Computed values

DFT (PBEsol) gives TaCu (P4/mmm) a density of states within about 0.2 eV of the Fermi level of 0.858 states/eV per atom and an energy relative to the CsCl type structure of -66.95 meV/atom.

DFT-LDA predicts that gallium orthoniobate (C2/m) (+1.5% strain along the [100] axis, no transverse cell relaxation) has a mean electron mass of 1.85 electron masses.

In the lab, Si (Fd-3m) shows a volume of 20.02 Å³/atom (300 K, diffraction). HSE06 hybrid DFT gives beta-tin Si (I41/amd) a volume of 15.0 Å³ per atom.

In experiments on AlN (F-43m), the smallest direct gap is 5.93 eV (film, spectroscopic ellipsometry). DD-PBE0 predicts that aluminium nitride (F-43m) (at 3 GPa) has a calculated smallest direct gap of 6.162 eV.

HLE17 predicts that MoW3 (Cmcm) (at the lattice parameters of MoCr3) has a density of states within about 0.2 eV of the Fermi level of 0.483 states/eV per atom.

TASK gives Cd3MnTe4 (R3m) (collinear AFM, moments changing sign from one (10-10) plane to the next) a largest spin moment on one atom of 4.536 μB.

DFT-LDA predicts that TaSn2PtS8 (P2/m) (biaxial ε_∥ = -1%, (001) plane) (remark: doubtful: the average over energy may be far from the value at the Fermi level itself, and can even change the other way) has a density of states within about 0.4 eV of the Fermi level of 0.238 states/eV per atom.

DFT (PBEsol) predicts that CsKNaSb (P-3m1) has a bulk modulus of 13 GPa.

LAK gives La3Pt3Bi4 (I-43d) (+2% biaxial strain in the (001) plane) a density of states within about 0.4 eV of the Fermi level of 0.750 states/eV per atom.

N12 predicts that ScHfP2 (R-3m) has an energy of formation of -1.46 eV per atom.

BEEF-vdW gives KRbCd2Ir2Cl12 (C2) (-1% uniaxial strain along [100]) a calculated smallest direct gap of 2.227 eV.

SevenNet-0 (machine-learned potential) predicts that MgPb2SeTe2 (Immm) has a volume of 30.8 Å³ per atom.

HISS+SOC gives C26H8I2F14N2O4 (P-1) a calculated smallest direct gap of 2.585 eV.

rev-vdW-DF2 gives HfZrSnTe6 (P3m1) a volume of 30.9 Å³ per atom.

OFR2 predicts that HfSn7B4N4 (Cm) has a density of states within about 0.4 eV of the Fermi level of 0.241 states/eV per atom.

TM predicts that ScGaCl6 (C2) has an onset of strong absorption (10 per μm) of 3.750 eV, a reflectance at 589 nm of 11.43 %, a refractive index at 589 nm of 2.022, an extinction coefficient at 589 nm of 0.000, a refractive index at 193 nm of 2.250 and an extinction coefficient at 193 nm of 1.070.

MACE-MPA-0 (machine-learned potential) gives AsNi2GaO6 (R3) (at the lattice parameters of SbNi2GaO6) a bulk modulus of 103 GPa.

HSE06+D3 predicts that C10H10Au2Cl2N2Se2 (P-1) has a density of 3.286 g/cm³, a mean distance to the nearest neighbour of 1.306 Å, a lattice constant a of 8.968 Å, a lattice constant b of 9.401 Å, a lattice constant c of 10.02 Å and a mean distance from the Se site to its 2 nearest neighbours of 1.859 Å.

MACE-MPA-0+D3(BJ) (machine-learned potential) gives AuSbS2 (Pnma) an energy of formation of -0.12 eV per atom.

DFT (PBEsol) gives HfNi6Ge6 (P6/mmm) (biaxial ε_∥ = -1.5%, (0001) plane) a volume of 12.8 Å³ per atom.

DFT (PBEsol) gives barium metatitanate (Amm2) (remark: doubtful) a hole mass (harmonic mean over directions) of 1.205 m_e.

DFT-LDA predicts that C10H12N2O8S2 (P-1) has a calculated smallest direct gap of 3.220 eV.

DFT (PBEsol) gives CoSeS (Pmn2_1) (spin polarization neglected) a lattice constant a of 3.494 Å, a lattice constant b of 4.655 Å, a lattice constant c of 5.554 Å, a density of 6.250 g/cm³ and a mean distance to the nearest neighbour of 2.272 Å.

PET-OMAD-S (machine-learned potential) predicts that calcium pyrotantalate (Fd-3m) (biaxial ε_∥ = -1%, (001) plane) has an energy relative to the unstrained cell of 2.344 meV/atom and a mean in-plane stress, positive in tension of -2.962 GPa.